CaNdAlO₄ (space group P4/nmm, no. 129) was studied in r2SCAN+rVV10, where its volume equals 11.7 Å³ per atom. Within rev-vdW-DF2, NaAsSeS (space group Cc, no. 9) is found to have a volume of 24.3 Å³ per atom. RbCaF3 (space group Pm-3m) was studied in DFT (PBE), where its volume equals 18.4 Å³ per atom. As measured, RbCaF3 (Pm-3m) has a volume of 17.56 Å³/atom (diffraction). Ba₂ScOsO₆ (space group R3̄m, no. 166) was studied in r2SCAN meta-GGA, where its volume equals 13.7 Å³ per atom. MnRhBi2 (space group P-3m1) was studied in r2SCAN+rVV10, where its volume equals 22.3 Å³ per atom. Within r2SCAN meta-GGA, Ag₂FeO₄ (space group Pnma, no. 62) is found to have a volume of 13.2 Å³ per atom. CsSrBi (space group P6₃/mmc, no. 194) was studied in r2SCAN+rVV10, where its volume equals 40.2 Å³ per atom. Within r2SCAN+U, Tl₄NiOF₄ (space group P4/nmm, no. 129) is found to have a volume of 19.9 Å³ per atom. Within r2SCAN+rVV10, tin selenide (space group P6₃mc, no. 186) is found to have a volume of 29.2 Å³ per atom. Measurements on SnSe (Fm-3m) find a volume of 27.27 Å³/atom (diffraction). FeGa3O6 (space group Cm) was studied in r2SCAN+U, where its volume equals 10.7 Å³ per atom. Within r2SCAN+rVV10, spinel calcium chromite is found to have a volume of 11.6 Å³ per atom. Experiment gives CaCr2O4 (Pmmn) a volume of 11.79 Å³/atom (diffraction). LuFe4B (space group P6/mmm) was studied in r2SCAN meta-GGA, where its volume equals 12.7 Å³ per atom.